DFT results

1. rutile TiO2 (space group P42/mnm), biaxially strained by -2% in the (001) plane: Buckingham (force field) volume 10 Å³ per atom [measured: unstrained TiO2 (P42/mnm): volume = 10.38 Å³/atom (diffraction)]
2. RhCo3 (space group R-3m): PBE volume 12 Å³ per atom
3. TiVSi4 (space group F222): PBE volume 14 Å³ per atom
4. NaCuO2 (space group Cmc21): PBEsol volume 12 Å³ per atom [measured: NaCuO2 (C2/m): volume = 11.44 Å³/atom (diffraction)]
5. Sr2ZrRuO6 (space group P4/mmm), at a pressure of 2 GPa: PET-OMat-S (machine-learned potential) volume 13 Å³ per atom
6. SnGeSe2 (space group R-3m), biaxially strained by -0.5% in the (0001) plane: PET-OMAD-S (machine-learned potential) volume 24 Å³ per atom
7. 10H-ZnS: PBE volume 20 Å³ per atom [measured: volume = 19.76 Å³/atom (10-layer polytype, diffraction)]
8. FePd (space group R-3m), AFM stacking of FM (0001) layers: PBEsol volume 13 Å³ per atom
9. HgZnS2 (space group P3m1): PBEsol volume 22 Å³ per atom
10. 2H-SiC (space group P63mc): PBEsol volume 10 Å³ per atom [measured: volume = 10.34 Å³/atom (diffraction)]
11. Sr2HfGeO6 (space group Fm-3m): MACE-MPA-0 (machine-learned potential) volume 13 Å³ per atom
12. Hg2SSe (space group P3m1): PBEsol volume 27 Å³ per atom
13. ScInN2 (space group P4/mmm): PBEsol volume 12 Å³ per atom
14. Cu2CdSnO4 (space group P312): r²SCAN volume 14 Å³ per atom
15. LiGaF4 (space group R-3m): PBE+D3(BJ) volume 10 Å³ per atom
16. Ta2NbVO10 (space group Pm): PET-OMat-S (machine-learned potential) volume 14 Å³ per atom
17. TiSi2C3 (space group P3m1), biaxially strained by -1.5% in the (0001) plane: PET-OMat-S (machine-learned potential) volume 11 Å³ per atom
18. TiPd2Zn (space group P4/mmm), +3% biaxial strain in the (001) plane: RPBE volume 16 Å³ per atom
19. LaRh5 (space group P6/mmm): PET-OMat-S (machine-learned potential) volume 18 Å³ per atom
20. AlN (space group P63/mmc), under uniaxial strain of -0.75% in the [11-20] direction: PBEsol volume 8 Å³ per atom [measured: unstrained AlN (P63mc): volume = 10.43 Å³/atom (diffraction)]
21. PbSn4SeTe4 (space group I4/mmm), biaxially strained by -1% in the (001) plane: MACE-MPA-0 (machine-learned potential) volume 32 Å³ per atom
22. Co (space group Im-3m): r²SCAN volume 11 Å³ per atom [measured: Co (Fm-3m): volume = 11.13 Å³/atom (291 K, diffraction)]
23. kappa-Al2O3, biaxially strained by -2% in the (001) plane: PBEsol volume 9 Å³ per atom [measured: unstrained Al2O3 (Pna21): volume = 8.97 Å³/atom (diffraction)]
24. rock-salt LaAs (space group Fm-3m): SevenNet-0 (machine-learned potential) volume 30 Å³ per atom [measured: volume = 28.72 Å³/atom (diffraction)]